When MoSe2 (P63/mmc) is measured, the electronic permittivity is 17.1 (2H, in the basal plane, infrared reflectivity). 2H-molybdenum diselenide (P63/mmc, hexagonal) was studied in r²SCAN, where its ε∞ equals 12.1.
In the lab, SrS (Fm-3m) shows an electronic permittivity of 4.4 (rock-salt). rock salt strontium sulfide was studied in r2SCAN+D3, where its ε∞ equals 4.30.
Within GGA-PBE, chalcostibite CuSbS2 (Pnma) is found to have an ε∞ of 14.2.
1:2 ordered perovskite barium magnesium niobate was studied in HSE, where its ε∞ equals 4.24.
In the lab, CsF (Fm-3m) shows an electronic permittivity of 2.16. Within B3LYP, rock salt cesium fluoride is found to have an ε∞ of 2.15.
danburite (CaSi2B2O8) was studied in r2SCANh, where its ε∞ equals 2.64.
In the lab, LiI (Fm-3m) shows an electronic permittivity of 3.8 (tabulated). rock salt lithium iodide was studied in RPBE, where its ε∞ equals 3.90.
Within r²SCAN, zabuyelite (lithium carbonate) (C2/c, monoclinic) (on the r2SCAN+D4 structure) is found to have an ε∞ of 2.35.